Simulation summary

PBEsol gives L12 NbZn3 a mean atomic volume of 14.6 Å^3/atom. In experiments on NbZn3 (Pm-3m), the volume is 15.22 Å³/atom (diffraction).

PBE0 predicts that monoclinic PbZn3SeSTe2 [#8] (lattice parameters set to CdZn3SeSTe2 values) has a calculated direct band gap of 2.571 eV.

r2SCAN predicts that Si4SSe7 [C2] has an effective mass of electrons of 0.51 mₑ.

r2SCAN predicts that orthorhombic Pb2NbTiO6 [#25] has an average DOS within approximately ±0.2 eV of the Fermi level of 0.256 states/eV per atom.